In3AlN4 (space group Pm), neutral Al vacancy (site 1 of 2), 32-atom cell by HSE06 -> mean outward shift of the defect site's first shell of neighbours 0.371 Å, largest shift of a host atom 0.433 Å
KTlSe2 (space group I4/mcm), neutral Ne interstitial, 32-atom cell by r2SCAN -> largest shift of a host atom 0.858 Å
KAcCl₄ (space group P4/mmm), sodium at the potassium position, x_Na = 12.5% by HSE06 -> computed widest gap near the Fermi level 5.837 eV, computed gap between filled and empty levels 5.837 eV
TaNbSi₃C₅ (space group P3m1), neutral tantalum-on-niobium antisite, calculated in a cell of 40 atoms by r2SCAN -> mean outward shift of the defect site's first shell of neighbours -0.009 Å, largest shift of a host atom 0.019 Å
orthorhombic Cu₂MnGeS₄, neutral sulfur vacancy (site 3 of 3), calculated in a cell of 32 atoms by r2SCAN -> computed widest gap near the Fermi level 0.821 eV, computed gap between filled and empty levels 0.821 eV; vs observed: undoped Cu2MnGeS4 (orthorhombic wurtz-stannite, Pmn21): band gap = 2.21 eV (powder, diffuse reflectance UV-vis-NIR)
FeRhPd (space group P4/nmm), (110) surface, 3.8 Å film by r2SCAN (remark: doubtful) -> density of states within about 0.2 eV of the Fermi level 0.971 states/eV per atom
FrGaP (space group Immm), Si substituting for P, 10% Si by PBEsol -> density of states within about 0.4 eV of the Fermi level 0.258 states/eV per atom
beta-Mn₃Al₉Si, chromium at the manganese position, site fraction 1/6 by SOGGA (remark: doubtful: the moment doesn't fit the electron count, so bands are partly filled on this k-mesh) -> net spin moment of the cell 3.488 μB, largest spin moment on one atom 1.085 μB
Ta₂VFe₃ (space group R3̄m) by PBEsol -> density of states within about 0.4 eV of the Fermi level 1.214 states/eV per atom, spin polarisation near the Fermi level -11.83 %, largest spin moment on one atom 0.784 μB
BaSrMg₁₂Zn₈ (space group P6̄m2) by LDA (remark: doubtful: it includes the strain energy of another functional's geometry) -> formation energy -0.14 eV/atom
CaYIr₂Ga (100) surface (space group Imm2), d_slab = 10.1 Å by r2SCAN -> mean distance to the nearest neighbour 2.639 Å, distance between the film's outermost nuclei 8.527 Å, shortest distance between two atoms 2.459 Å
Ga₃BAs₄ (space group P3m1), neutral interstitial hydrogen atom, calculated in a cell of 32 atoms by PBEsol -> density of states within about 0.4 eV of the Fermi level 0.106 states/eV per atom
LaCoBN (space group P4/nmm), carbon at the boron position, site fraction 1/8 by HSE06 -> substitution energy 1.00 eV
Ti₂MoCo₃Si₃ (space group Amm2) by PBEsol -> density of states within about 0.4 eV of the Fermi level 0.790 states/eV per atom
Ni2H (space group P-3m1), (10-11) surface, 9.6 Å film by r2SCAN -> work function 4.79 eV
La3Pt3P2 (space group Cmcm), (110) surface, 7.8 Å film by r2SCAN -> mean distance to the nearest neighbour 2.528 Å, distance between the film's outermost nuclei 7.438 Å, shortest distance between two atoms 2.311 Å
Sb2Te3, Pb substituting for Sb in a sheet, 5.56% Pb by HSE06 -> work function 5.43 eV
FeCo₄ (space group P3̄m1) by r2SCAN -> density of states within about 0.4 eV of the Fermi level 0.747 states/eV per atom, spin polarisation near the Fermi level -66.10 %, largest spin moment on one atom 2.843 μB
Cs3Cl2Br (space group P-3m1), S substituting for Br, 1 in 4 by LDA -> net spin moment of the cell 1.001 μB, largest spin moment on one atom 0.490 μB
TiMoAl4 (space group I-4m2), W substituting for Mo, 1 in 4 by PBEsol -> density of states within about 0.4 eV of the Fermi level 0.623 states/eV per atom
Ag2Sn2SiGe3Te8 (space group C2/m) by r2SCAN -> density 6.637 g/cm³, mean distance to the nearest neighbour 2.948 Å, lattice constant a 14.62 Å, lattice constant b 8.460 Å, lattice constant c 8.490 Å, β of the conventional cell 125.0 °
Ti₂NiAl₃ (101̄0) surface (space group P6₃/mmc), d_slab = 8.8 Å by PBEsol -> density of states within about 0.2 eV of the Fermi level 1.046 states/eV per atom, spin polarisation near the Fermi level -2.91 %, largest spin moment on one atom 0.482 μB
YMn2B2 (space group I4/mmm), Ga substituting for B, 1 in 10 by MACE-MPA-0 (machine-learned potential) -> substitution energy 0.92 eV
HfWSi (space group Pnma), aluminum at the silicon position, site fraction 1/8 by PET-OMAD-S (machine-learned potential) -> substitution energy 1.42 eV
LaIrAl₆ (space group P4/mmm), barium at the lanthanum position, site fraction 1/4 by PBEsol -> substitution energy 0.93 eV
AgZn₄ (110) surface (space group C2/m), d_slab = 10.5 Å by r2SCAN -> density of states within about 0.2 eV of the Fermi level 0.280 states/eV per atom
LaRhGa, (101̄0) surface slab, ~12 Å thick, indexed on the ordered crystal's axes, outermost La replaced by Y by HSE06 -> work function 3.00 eV
CaMnNiP₂ (100) surface (space group I4̄m2), d_slab = 3.8 Å by rMS-RPBEl -> net magnetic moment 0.65 μB/atom
BaPdGe₃, (100) surface slab, thickness ~9 Å, Ni replacing the outermost Pd atoms by HSEsol -> work function 3.75 eV
Zn2ZrGe2 (space group Cmcm), (001) surface, 5.7 Å film by HSE06 (remark: doubtful: it includes the strain energy of another functional's geometry) -> surface energy 1.41 J/m2
Na2MgZrSe4 (space group P2/m) by MACE-MPA-0 (machine-learned potential) -> volume 23.6 Å³/atom
RaIrPtSe₂O₄ (space group C2) by r2SCAN -> density of states within about 0.4 eV of the Fermi level 0.685 states/eV per atom, energy of mixing from RaIrPtO6 and RaIrPtSe6 in the P312 structure 127.6 meV/atom